orthorhombic CoMnO₂ (Pna2₁, #33)
functional: r2SCAN+U
computed band gap E_g: 0.7 eV

Ba2NiIrO6 (C2/m)
functional: PBE
computed band gap E_g: 0.0 eV

tetragonal Mn₂CoH₄Cl (I4mm, #107)
functional: r2SCAN+rVV10
computed band gap E_g: 0.9 eV

CsAu3Se2 (P-3m1)
functional: HSE06
computed band gap E_g: 2.7 eV

tetragonal RbMn₂Cl₆ (I4̄m2, #119)
functional: r2SCAN+U
largest atomic magnetic moment: 4.22 Bohr magnetons
magnetization: 0.44 T
magnitude of the spin polarization at the Fermi level: 100 %
energy of the lowest non-ferromagnetic order relative to the ferromagnetic state: 58 meV per magnetic atom

MgIn2Te4 (I-4)
functional: DD-RSH-CAM with spin-orbit coupling
computed DD-RSH-CAM minimum direct gap minus fundamental gap: 0.00 eV

monoclinic Cd₃Fe(SO₄)₄ (Pm, #6)
functional: r2SCAN
remark: the magnetic order is undecided
largest atomic magnetic moment: 3.49 Bohr magnetons
magnetization: 0.16 T

orthorhombic La₂PtSi₃ (Fmmm, #69)
functional: r2SCAN
cell volume per atom: 22 Å^3/atom

orthorhombic Li₃Ni₂H₁₀ (Fmmm, #69)
functional: r2SCAN
cell volume per atom: 8 Å^3/atom

AuOCl (R-3)
functional: r2SCAN+rVV10
mass per unit volume: 7.24 g/cm³
energy relative to the most stable decomposition products: -23 meV per atom
cohesive energy of the solid: 2.98 eV atom⁻¹

rhombohedral U₅C₂PS₂ (R3̄m, #166)
functional: r2SCAN
remark: the magnetic order is undecided
largest atomic magnetic moment: 2.19 Bohr magnetons
magnetization: 0.67 T
magnitude of the spin polarization at the Fermi level: 32 %
energy of the lowest non-ferromagnetic order relative to the ferromagnetic state: 0.0 meV per magnetic atom

orthorhombic LiAg₂VO₄ (Pmn2₁, #31)
functional: r2SCAN+rVV10
computed minimum direct energy gap: 1.91 eV

orthorhombic MoF₄ (molybdenum tetrafluoride) (Cmmm, #65)
functional: r2SCAN+U
cell volume per atom: 11 Å^3/atom

beta-copper iodide (P3̄m1, #164)
functional: vdW-DF-cx
net spin moment: 0.0 μ_B/atom

orthorhombic SrNiF₄ (Cmc2₁, #36)
functional: r2SCAN
mass per unit volume: 4.62 g/cm³
energy relative to the most stable decomposition products: 12 meV per atom
cohesive energy of the solid: 4.90 eV atom⁻¹

cubic NaBaBi (F4̄3m, #216)
functional: PBE
cell volume per atom: 44 Å^3/atom
experiment: NaBaBi (P-62m): volume = 36.16 Å³/atom (diffraction)

rhombohedral BaSrThHfO₆ (R3, #146)
functional: r2SCAN
mass per unit volume: 7.59 g/cm³
energy relative to the most stable decomposition products: 82 meV per atom
cohesive energy of the solid: 6.92 eV atom⁻¹

tetragonal Be₄MnSe₅ (I4̄, #82)
functional: r2SCAN
mass per unit volume: 4.33 g/cm³
energy relative to the most stable decomposition products: 36 meV per atom
cohesive energy of the solid: 4.01 eV atom⁻¹

monoclinic Na₂CdSe₂ (P2₁/c, #14)
functional: r2SCAN+rVV10
cell volume per atom: 25 Å^3/atom

sinhalite (MgAlBO₄)
functional: r2SCAN
cell volume per atom: 9 Å^3/atom
experiment: volume = 8.66 Å³/atom (diffraction)

SrSmCuSe3 (Cmcm)
functional: PBE
heat of formation: -1.6 eV atom⁻¹

orthorhombic Ti₂BeP (Pmn2₁, #31)
functional: r2SCAN
computed band gap E_g: 0.0 eV

greenockite (cadmium sulphide)
functional: r2SCAN
ε_elec from r2SCAN: 5.40
experiment: electronic permittivity = 5.24

hexagonal NaSnAs (P6₃mc, #186)
functional: r2SCAN+rVV10
heat of formation: -0.4 eV atom⁻¹

monoclinic KHSO₄ (potassium hydrogen sulfate) (P2₁, #4)
functional: r2SCAN+rVV10
mass per unit volume: 2.51 g/cm³
cohesive energy of the solid: 4.23 eV atom⁻¹
experiment: KHSO4 (orthorhombic, Pbca): density = 2322 kg/m³ (298 K)

Ba2PbZrO5 (Imm2)
functional: HSE06
cell volume per atom: 19 Å^3/atom

cubic DyMg₇ (Im3̄m, #229)
functional: PBE
mass per unit volume: 2.84 g/cm³
energy relative to the most stable decomposition products: 36 meV per atom
density of states at the Fermi level: 0.55 per eV per atom

monoclinic Pb₂PtI₆ (P2₁/c, #14)
functional: r2SCAN+rVV10
energy relative to the most stable decomposition products: 34 meV per atom

monoclinic CsTl₄F₅ (C2/m, #12)
functional: r2SCAN+rVV10
cell volume per atom: 22 Å^3/atom

trigonal Li₇O₂F₃ (P3m1, #156)
functional: r2SCAN
cell volume per atom: 9 Å^3/atom

KLa(CO3)2 (Pmc21)
functional: PBE
mass per unit volume: 3.48 g/cm³
energy relative to the most stable decomposition products: 9 meV per atom
cohesive energy of the solid: 6.11 eV atom⁻¹

rhombohedral LiMg₂Be₂B (R3̄m, #166)
functional: r2SCAN
shear modulus: 37 GPa
Young's modulus E: 88 GPa